{"formula": "CoIn₄", "sg": "Im3̄m", "xc": "r²SCAN", "saturation magnetic polarisation J_s [T]": 0.13, "degree of spin polarisation at the Fermi energy [%]": -1}
{"formula": "Sc3Co", "sg": "Cmcm", "xc": "r²SCAN", "saturation magnetic polarisation J_s [T]": 0.019, "degree of spin polarisation at the Fermi energy [%]": 33}
{"formula": "CoNi14Ir", "sg": "Amm2", "xc": "r²SCAN", "saturation magnetic polarisation J_s [T]": 0.87, "degree of spin polarisation at the Fermi energy [%]": -73}
{"formula": "Cl₈Cu₂NaZr", "sg": "P1̄", "xc": "r2SCAN+rVV10", "saturation magnetic polarisation J_s [T]": 0.041}
{"formula": "CaCuMnSe₃", "sg": "P2₁/m", "xc": "r²SCAN", "saturation magnetic polarisation J_s [T]": 0.37, "degree of spin polarisation at the Fermi energy [%]": 77}
{"formula": "Ag₃Mn₄O₁₂Zr", "sg": "Im3̄", "xc": "r2SCAN+U", "saturation magnetic polarisation J_s [T]": 0.62, "degree of spin polarisation at the Fermi energy [%]": 100}
{"formula": "Cl₆PuRb₂Tl", "sg": "P2₁/c", "xc": "r2SCAN+rVV10", "saturation magnetic polarisation J_s [T]": 0.18}
{"formula": "Cl₇Cu₄K", "sg": "Pmn2₁", "xc": "r2SCAN+U+rVV10", "saturation magnetic polarisation J_s [T]": 0.086, "degree of spin polarisation at the Fermi energy [%]": -100}
{"formula": "brannerite-type O₆PuTi₂", "xc": "r²SCAN", "saturation magnetic polarisation J_s [T]": 0.42}
{"formula": "NaLi2NpBr6", "sg": "R3", "xc": "r2SCAN+U", "saturation magnetic polarisation J_s [T]": 0.16}
{"formula": "C₂₈H₁₄I₂N₄S₁₂", "sg": "P1̄", "xc": "r2SCAN+rVV10", "saturation magnetic polarisation J_s [T]": 0.027}
{"formula": "Fe₂In₅Sc₄", "sg": "P2/m", "xc": "r²SCAN", "saturation magnetic polarisation J_s [T]": 0.13, "degree of spin polarisation at the Fermi energy [%]": -30}
{"formula": "CrO₆ReSr₂", "sg": "Fm3̄m", "xc": "r2SCAN+U", "saturation magnetic polarisation J_s [T]": 0.098, "degree of spin polarisation at the Fermi energy [%]": -100, "expt.": "CrO6ReSr2 (Fm-3m): saturation moment per atom = 0.129 μB (film, magnetometry)"}
{"formula": "Ni₃S₄Ta", "sg": "P4̄3m", "xc": "r²SCAN", "saturation magnetic polarisation J_s [T]": 0.23, "degree of spin polarisation at the Fermi energy [%]": -100}
{"formula": "Co2PdTe3", "sg": "P21/m", "xc": "r2SCAN+rVV10", "saturation magnetic polarisation J_s [T]": 0.008, "degree of spin polarisation at the Fermi energy [%]": 14}
{"formula": "Tl2CuPa2S6", "sg": "C2/m", "xc": "r2SCAN+rVV10", "saturation magnetic polarisation J_s [T]": 0.038}
{"formula": "Ge₂La₆NiS₁₄", "sg": "P3", "xc": "r²SCAN", "saturation magnetic polarisation J_s [T]": 0.043}
{"formula": "LaYNpO6", "sg": "P-31c", "xc": "r2SCAN+U", "saturation magnetic polarisation J_s [T]": 0.082}
{"formula": "Cr₃FeIr₁₂", "sg": "P4/mmm", "xc": "r²SCAN", "saturation magnetic polarisation J_s [T]": 0.026, "degree of spin polarisation at the Fermi energy [%]": 22}
{"formula": "C₁₄H₈ClCuN₅O₄", "sg": "Cc", "xc": "r2SCAN+rVV10", "saturation magnetic polarisation J_s [T]": 0.033}
{"formula": "CuNi₆Pt₅", "sg": "Immm", "xc": "r²SCAN", "saturation magnetic polarisation J_s [T]": 0.52, "degree of spin polarisation at the Fermi energy [%]": -67}
{"formula": "I₄LiTi", "sg": "P2/m", "xc": "r2SCAN+U+rVV10", "saturation magnetic polarisation J_s [T]": 0.059}
{"formula": "GeMnV₆", "sg": "Pm3̄", "xc": "r²SCAN", "saturation magnetic polarisation J_s [T]": 0.005, "degree of spin polarisation at the Fermi energy [%]": 2}
{"formula": "Bi₁₂CoO₂₀ sillenite", "xc": "r2SCAN+U", "saturation magnetic polarisation J_s [T]": 0.11}